Calculations on tetragonal ZnBeGe2N4 (P-42m, no. 111) with r2SCAN+rVV10 yield a density of 5.63 g/cm³, an energy above competing phases of 63 meV/atom and a cohesive energy of 4.66 eV/atom.
Calculations on rhombohedral MnAg7O2 (R-3m, no. 166) with r²SCAN yield a theoretical band gap of 0.00 eV.
Calculations on rhombohedral Ba3MnO4 (R-3c, no. 167) with r2SCAN+rVV10 yield a largest atomic moment of 3.58 μB, a magnetisation of 0.00 T and a lead of parallel spins over the best other order of -16 meV per magnetic atom.
Calculations on tetragonal LiYF4 (I41/a, no. 88) with r²SCAN yield a bulk modulus of 87 GPa. When it is measured, the bulk modulus is 81 GPa (Voigt average of ultrasonic elastic constants).